Calculated properties

With vdW-DF2, we obtain for an ultrathin sheet of SnSb2Te4 (space group R-3m) (1 layer) an EA of 4.36 eV.
Calculations on an ultrathin sheet of Al5InGa2Se8 with AM05 (remark: doubtful) yield an EA of 3.65 eV.
Calculations on the (101) surface of YOCl (space group P4/nmm) (13.2 Å film) with HSE06@PBE yield an EA of 1.59 eV.
With DFT (PBE), we obtain for a (11-20)-oriented ordered Ge0.25Si0.75 surface (space group P3m1) (3.8 Å film, hydrogen-capped) an EA of 2.55 eV.
Calculations on a (11-20)-oriented RbPb2AsBr2 surface (space group P-6m2) (8.6 Å film) with DFT (r2SCAN) yield an EA of 3.17 eV.
Calculations on a (11-20)-oriented CsNbF6 surface (space group R-3) (4.0 Å film) with rSCAN yield an EA of 3.73 eV.
With DFT (PBE), we obtain for a (10-10)-oriented Mg3SeTe2 surface (space group P6_3mc) (3.9 Å film) an EA of 3.05 eV.
Calculations on a (010)-oriented Ga2AlP2As surface (space group Cm) (5.9 Å film) with DFT (PBE) yield an EA of 5.02 eV.
With PBE0@PBE, we obtain for the (11-20) surface of wurtzite GaN (space group P63mc) (4.8 Å film) an EA of 3.56 eV. In experiments on GaN (P63mc), the electron affinity is 4.1 eV (n-type).
With DFT (LDA), we obtain for the (11-20) surface of Cd2Zn3S3Se2 (space group R3m) (5.9 Å film) an EA of 4.12 eV.
With DFT (LDA), we obtain for an ultrathin sheet of SnSSe (space group P3m1) (4 layers) (remark: doubtful) an EA of 5.79 eV.
With RPBE, we obtain for a (10-10)-oriented Zn3SSe2 surface (space group P6_3mc) (6.9 Å film) an EA of 3.77 eV.
Calculations on the (001) surface of alpha-cristobalite SiO2 (space group P41212) (8.6 Å film) with DFT (PBE) yield an EA of 4.08 eV. Experimentally, SiO2 (amorphous) has an electron affinity of 0.9 eV (298 K).
Calculations on an ultrathin sheet of BiSb5Se3Te6 (space group Cm) (2 layers) with rVV10 yield an EA of 4.75 eV.
Calculations on the (010) surface of cotunnite (PbCl2) (space group Pnma) (9.0 Å film) with DFT (PBEsol) yield an EA of 3.54 eV.
Calculations on a (111)-oriented diamond cubic Si surface (space group Fd-3m) (18.9 Å film, hydrogen-capped) with DFT (PBE) yield an EA of 3.87 eV.
Calculations on a (11-20)-oriented ordered ZnSe0.5Te0.5 surface (space group P3m1) (4.2 Å film) with HSE06@PBE yield an EA of 2.91 eV.
Calculations on a (11-20)-oriented CdMnSeTe surface (space group R3m) (6.5 Å film) with DFT (PBE) (remark: not the ground state) yield an EA of 4.26 eV.
With rev-vdW-DF2, we obtain for a (110)-oriented zinc-blende ZnSe surface (space group F-43m) (13.9 Å film) an EA of 4.18 eV. Measurements on it find an electron affinity of 4.12 eV ((110) face, photoemission ionisation energy minus band gap).
Calculations on a (010)-oriented Ta2O5 surface (space group Cmmm) (13.1 Å film) with DFT (PBE) yield an EA of 4.64 eV. In the lab, Ta2O5 (phase not stated) shows an electron affinity of 3.3 eV.
With DFT (LDA), we obtain for a sheet of Sn3S2Se4 (space group R3) (2 layers) (remark: doubtful) an EA of 5.69 eV.
With rVV10, we obtain for a sheet of 1T-PtSe2 (space group P-3m1) (3 layers) an EA of 4.97 eV.
Calculations on an ultrathin sheet of β-GaSe (1 layer) with DFT (LDA) yield an EA of 4.20 eV. In the lab, GaSe (phase not stated) shows an electron affinity of 3.35 eV.
With DFT (PBE), we obtain for the (010) surface of HfZrO4 (space group Pmmn) (3.6 Å film) an EA of 2.60 eV.
Calculations on a (010)-oriented ordered Ga0.5Al0.5As surface (space group Cm) (4.0 Å film) with MS2 yield an EA of 3.70 eV.
Calculations on an ultrathin sheet of Mo3S4Se2 (space group Cm) (2 layers) with DFT (r2SCAN) (remark: doubtful) yield an EA of 3.84 eV.
Calculations on an ultrathin sheet of Si2CO2 (space group I-4m2) (1 layer) with revPBE+D3(BJ) yield an EA of 4.31 eV.
With DFT (PBEsol), we obtain for a (11-20)-oriented YAlO3 surface (space group R-3c) (10.5 Å film) an EA of 2.47 eV.
With DFT (PBE), we obtain for a (100)-oriented Ga2Te5 surface (space group I4/m) (11.8 Å film) an EA of 4.29 eV.
Calculations on a (101)-oriented Li2PdH4 surface (space group I4/mmm) (7.4 Å film) with DFT (PBE) yield an EA of 3.53 eV.
Calculations on a (100)-oriented ordered Cd0.8Hg0.2Te surface (space group I-4) (10.3 Å film) with RPBE yield an EA of 3.82 eV.
Calculations on a (001)-oriented Na2Be2O3 surface (space group P2_1/c) (7.4 Å film) with DFT (r2SCAN) yield an EA of 1.26 eV.